First-principles data

gadolinium aluminum fluoride (GdAlF<sub>6</sub>) in Fm-3m, No. 225 / r2SCAN+U, at the ground state's structure / estimated energy of the trivalent cerium 5d state below the bottom of the conduction band 1.25 eV
Ca-Sm-Ga compound CaSmGa in Pnma, No. 62, (210)-oriented surface / r²SCAN / workfunction 3.04 eV
Y-Mg-Ni compound Y<sub>2</sub>MgNi<sub>2</sub> in P4/mbm, No. 127, (201)-oriented surface / RPBE / RPBE adsorption energy of H -0.60 eV
Sb<sub>2</sub>TeS<sub>5</sub>(100) surface in Cmcm, No. 63 / r2SCAN+rVV10 / specific surface energy 0.12 J m⁻²
Ga<sub>27</sub>As<sub>26</sub>N in P1, No. 1 / HSEsol / formation enthalpy -0.43 eV atom⁻¹
rhodium boride (Rh<sub>2</sub>B) in Pnma, No. 62 / r²SCAN / B<sub>0</sub> 229 GPa
perovskite lanthanum tungsten nitride / DD-RSH-CAM with spin-orbit coupling / calculated bandgap energy 1.78 eV; vs lab value: band gap 1.2 eV (powder)
Ru-Ir compound RuIr in P-6m2, No. 187 / r²SCAN / B<sub>0</sub> 361 GPa